DFT results

samarium bismuth sulfide (SmBiS) in P4/nmm by the free ion's multiplets -> effective magnetic moment of the free f ion at room temperature 1.6 Bohr magnetons
Bi2O2Te in I4/mmm by r2SCAN+D4 -> density ρ 9.54 g/cm3, energy relative to competing phases -20 meV/atom
Na6BiH2Br in Fm-3m, start: r²SCAN by GW (G0W0@r2SCAN) -> calculated bandgap energy 2.82 eV
LiMnI3 in R3c by r2SCAN+U+rVV10 -> calculated E_g^dir 3.27 eV
nickel chromium oxide (NiCrO3) in R3c by r2SCAN+U+rVV10 -> maximum local magnetic moment 2.22 Bohr magnetons, μ_0M_s 1.00 T, Fermi-level spin polarization magnitude 100 %, lowest energy among non-FM spin configurations, referenced to FM 43 meV per magnetic atom
ThAsSe in P2_1/c by r²SCAN -> density ρ 8.69 g/cm3, energy relative to competing phases 7 meV/atom, density of states at the Fermi level 0.208 per eV per atom
Ca2Eu2Sb2O in I4/mmm by r2SCAN+rVV10 -> shear modulus 37 GPa, E 90 GPa
MnCr2O6 in P-1 by r2SCAN+U -> maximum local magnetic moment 2.68 Bohr magnetons, μ_0M_s 0.96 T, Fermi-level spin polarization magnitude 100 %, lowest energy among non-FM spin configurations, referenced to FM 10 meV per magnetic atom
strontium osmium boride (SrOs2B2) in Fddd by r²SCAN -> heat of formation -0.23 eV atom⁻¹
samarium manganese vanadium oxide (Sm2MnVO6) in P2_1/c, double counting: following, kelvin: 1200 by PBEsol+DMFT at 1200 K (remark: 4f levels left out) -> magnetic-ion contribution to the states at the poorer edge of the DMFT gap (0 if there is no gap or a wide band sets it) 78 %
Y2MnFe2Si5 in P4/mnc by GGA-PBEsol -> density ρ 5.59 g/cm3, density of states at the Fermi level 0.45 per eV per atom
sodium osmium phosphide (NaOs2P2) in I4/mmm, compare: mixture by RPBE -> DFT-RPBE band gap energy E_g 0.00 eV
lanthanum platinum phosphide (LaPtP) in P6_3/mmc by GGA-PBE -> net spin moment 0.00 μB per atom
CrICl in C2/c by r2SCAN+U -> average volume per atom 29.7 Å³/atom
NiNb4C2S4 in P2/m by r²SCAN -> heat of formation -0.95 eV atom⁻¹
ZnGaBS4 in I-4 by r2SCANh -> calculated E_g^dir 3.10 eV, density ρ 3.62 g/cm3
Mn2TeO6 in P312 by r²SCAN -> average volume per atom 11.1 Å³/atom
magnesium tin telluride (Mg7Sn2Te3) in R3m by r²SCAN -> average volume per atom 30.2 Å³/atom
rubidium iron fluoride (RbFeF3) in Pm-3m by r²SCAN -> density ρ 4.57 g/cm3, energy relative to competing phases 9 meV/atom, energy of cohesion 4.28 eV atom⁻¹
BaRh3Pb6 in Cmcm by r²SCAN -> heat of formation -0.33 eV atom⁻¹
rubidium molybdenum fluoride (RbMoF4) in Cmc2_1 by r²SCAN -> heat of formation -2.78 eV atom⁻¹
Cs2FeO(PO4) in Ama2 by r2SCAN+U -> heat of formation -2.22 eV atom⁻¹
RaSr2TeO6 in Imm2 by r²SCAN -> average volume per atom 16.0 Å³/atom
AlU3O6(OH)6 in R-3 by PET-OMat, quasi-harmonic to first order, on a structure that the potential relaxed and DFT didn't -> MLIP-predicted CLTE at room temperature, averaged over the three axes 13.2 ×10⁻⁶ K⁻¹, linear thermal expansivity α averaged over 300–1000 K with a machine-learned force field 16.0 ×10⁻⁶ K⁻¹, MLIP-predicted mode-averaged Gruneisen parameter at room temperature 0.75, α_V K_T (300 K, ML potential) 1.75 MPa/K, a-axis CTE at room temperature (MLIP) 13.6 ×10⁻⁶ K⁻¹, linear thermal expansion coefficient along the b axis at room temperature from a machine-learned potential 13.6 ×10⁻⁶ K⁻¹
molybdenum chloride (MoCl2) in P-1 by r2SCAN+U+rVV10 -> density ρ 3.61 g/cm3, energy relative to competing phases 170 meV/atom; vs measured: MoCl2 (Cmce): density = 3.71 g/cm³ (given as specific gravity)
Na3TaS4 in P-43m by HSE -> net spin moment 0.00 μB per atom
cesium thallium tantalum sulfide (CsTl2TaS4) in P-42c by HSE -> calculated E_g^dir 3.47 eV
ZnCr2F6 in P21/c by r²SCAN -> average volume per atom 12.4 Å³/atom
ThCo2 intermetallic in P6/mmm by r²SCAN -> maximum local magnetic moment 1.66 Bohr magnetons, μ_0M_s 0.00 T, Fermi-level spin polarization magnitude 0.0 %, lowest energy among non-FM spin configurations, referenced to FM -31 meV per magnetic atom
NaMnO2 in P21/c by GGA-PBE -> average volume per atom 10.9 Å³/atom; vs measured: NaMnO2 (C2/m): volume = 10.70 Å³/atom (diffraction)
CsCl-type CaHg by GGA-PBE -> net spin moment 0.00 μB per atom
lithium platinum hydride (Li2PtH6) in Fm-3m by GGA-PBEsol -> heat of formation -0.43 eV atom⁻¹